Simulation summary

DFT-PBEsol run on La3Pt3InGa2 in Amm2 finished: cell volume per atom = 21.7 Å³/atom
DFT-PBEsol run on Ba2SrS3 in Immm finished: cell volume per atom = 30.0 Å³/atom
DFT-PBEsol run on triclinic Ir4Sb3AsTe4 in P1 finished: cell volume per atom = 21.3 Å³/atom
DFT-PBEsol run on tetragonal CuAg2InTiSe4 in P-42m finished: cell volume per atom = 25.6 Å³/atom
hybrid DFT (HSE06) run on KBaSb in P63/mmc finished: cell volume per atom = 39.0 Å³/atom
DFT-PBEsol run on hexagonal HfRhGe in P-62m finished: cell volume per atom = 16.0 Å³/atom
DFT-PBEsol run on hexagonal LaPtPdIn in P-6m2 finished: cell volume per atom = 21.3 Å³/atom
DFT-PBEsol run on hexagonal LaIrZn in P-62m finished: cell volume per atom = 20.2 Å³/atom
LC-ωPBE run on monoclinic Li2BaSrBi2 in C2/m finished: cell volume per atom = 30.5 Å³/atom
MACE-MPA-0 (machine-learned potential) run on hexagonal Hf3AuCu2Zn3 in P-62m (remark: doubtful: it relaxed to a cell whose proportions differ from the given one's by over 8%) finished: cell volume per atom = 16.8 Å³/atom
DFT (LDA) run on 2H-NbTe2 in P6_3/mmc finished: cell volume per atom = 24.4 Å³/atom; vs expt.: NbTe2 (C2/m): volume 26.20 Å³/atom (diffraction)
SG4 run on orthorhombic MgHgZn2Te4 in Fmm2 finished: cell volume per atom = 30.7 Å³/atom
DFT-PBEsol run on Sr2Ca2MgAg in P-1 finished: cell volume per atom = 36.4 Å³/atom
DFT (r2SCAN) run on monoclinic LaScCu2O4 in C2/m finished: cell volume per atom = 15.5 Å³/atom
BEEF-vdW run on monoclinic Zr5TiN in Cm finished: cell volume per atom = 19.8 Å³/atom
r2SCAN+rVV10 run on monoclinic NiCl2 in P2_1/c finished: cell volume per atom = 20.0 Å³/atom; vs expt.: NiCl2 (R-3m): volume 20.31 Å³/atom (diffraction)